Simulation summary

Task: estimate the rev-vdW-DF2 result for tetragonal MgSnO2 (P4/nmm).
Answer: volume 17.4 Å3/atom

Q: What does PET-OMAD-S (machine-learned potential) give for orthorhombic ordered W0.6Mo0.4 (Fmmm)?
A: The volume is 15.6 Å3/atom.

Experiment gives K2SeBr6 (Fm-3m) a volume of 30.91 Å³/atom (diffraction).
Task: estimate the PET-OMat-S (machine-learned potential) result for K2SeBr6 (Fm-3m).
Answer: volume 34.2 Å3/atom

Q: What does PET-OMAD-S (machine-learned potential) give for cubic AgPdAl2 (Fm-3m)?
A: The volume is 14.9 Å3/atom.

Task: estimate the GGA-PBEsol result for Au2O2Se (I4/mmm).
Answer: formation energy from the elements 0.48 eV atom⁻¹

Q: What does GGA-PBE give for a sheet of ordered PbS0.5Se0.5?
A: The mean distance to the closest neighbouring atom is 2.761 Å, the z_max − z_min of the atomic positions is 2.812 Å, the a is 4.328 Å, the unit-cell parameter b is 4.374 Å and the ⟨d⟩ from the Pb site to its 3 NNs is 2.904 Å.

Task: estimate the GGA-PBE result for TiNbC2 (P4/mmm).
Answer: mass density 6.356 g cm⁻³, mean distance to the closest neighbouring atom 2.200 Å, a 3.128 Å, c-axis length 4.400 Å and ⟨d⟩ from the Nb site to its 6 NNs 2.208 Å

Task: estimate the GGA-PBEsol result for tetragonal Li4BaSe2I2 (P4/mmm).
Answer: mass density 3.659 g cm⁻³, mean distance to the closest neighbouring atom 2.731 Å, a 4.793 Å, c-axis length 11.40 Å and ⟨d⟩ from the Ba site to its 6 NNs 3.301 Å

Task: estimate the GGA-PBEsol result for monoclinic Ag3CuNi2Sn2 (Pm).
Answer: volume 15.5 Å3/atom

Task: estimate the GGA-PBEsol result for a sheet of ordered Hf0.75Ti0.25S2 (remark: without LO-TO splitting).
Answer: highest phonon wavenumber at q = 0 (without LO–TO splitting) 346 cm^-1

Q: What does GFN1-xTB (tight binding) give for monoclinic ordered Sn0.25Si0.75 (Pm)?
A: The lowest zone-center optical phonon frequency (negative if imaginary) is 19.28 cm^-1.

Task: estimate the LDA+SOC result for cubic La3AlB (Pm-3m) (lattice fixed to that of La3AlC).
Answer: DOS within ~0.2 eV of E_F 0.982 states/eV per atom

Task: estimate the PET-OMAD-S (machine-learned potential) result for tetragonal NiCuAl2 (P4/mmm) (+3% (001) biaxial strain).
Answer: lowest zone-center optical phonon frequency (negative if imaginary) 147.9 cm^-1

Task: estimate the vdW-DF-C09 result for LuFe6Ge3Si3 (P-6m2).
Answer: DOS within ~0.4 eV of E_F 0.825 states/eV per atom, spin polarisation near the Fermi level -45.04 % and largest on-site spin moment 1.150 Bohr magnetons

Q: What does PET-MAD-S 1.6 (machine-learned potential) give for trigonal ZrWMo4N6 (P3m1) (-1.2% axial strain in the [1-100] direction)?
A: The E_strain is 1.626 meV/atom and the uniaxial stress (tension positive) is -4.209 GPa.

Task: estimate the GFN1-xTB (tight binding) result for In4PAs3 (R3m) (at 4 GPa).
Answer: volume 26.0 Å3/atom

Q: What does r²SCAN give for orthorhombic CdCo2O4 (Pmmn)?
A: The formation energy from the elements is -1.32 eV atom⁻¹.

Experimentally, unstrained Mg3Sb2 (P-3m1) has a = 4.564, c = 7.231 Å (polycrystal, powder X-ray diffraction) and a density of 4.088 g/cm³ (298 K).
Q: What does r²SCAN give for anti-La2O3-type Mg3Sb2 (-0.75% (0001) biaxial strain)?
A: The a is 4.533 Å, the c-axis length is 7.271 Å, the mass density is 4.060 g cm⁻³, the mean distance to the closest neighbouring atom is 2.865 Å, the shortest center-to-vertex distance in the Sb coordination polyhedron is 2.806 Å and the maximum distance from Sb to its first-shell neighbors is 3.100 Å.

Task: estimate the revPBE result for Co3PdGeSi3 (Pm) (on the lattice of Pt3PdGeSi3).
Answer: calculated bandgap energy 0.00 eV

Task: estimate the PET-OMat-S (machine-learned potential) result for Bi2ScFeO6 (R3) (remark: without LO-TO splitting).
Answer: highest phonon wavenumber at q = 0 (without LO–TO splitting) 633 cm^-1

Q: What does DFT-LDA give for V2AlC MAX phase (P6_3/mmc) (+2.4% axial strain in the [11-20] direction)?
A: The volume is 11.5 Å3/atom.

Q: What does GGA-PBE give for Ca4Ag2PbBi (R-3m)?
A: The DOS within ~0.2 eV of E_F is 0.286 states/eV per atom.

Q: What does rev-vdW-DF2 give for Sc2Bi2Te3 (R-3m)?
A: The formation energy from the elements is -0.27 eV atom⁻¹.

Task: estimate the PET-MAD-S 1.6 (machine-learned potential) result for tetragonal Ti5C2N3 (I4/mmm) (+0.5% (110) biaxial strain).
Answer: volume 9.9 Å3/atom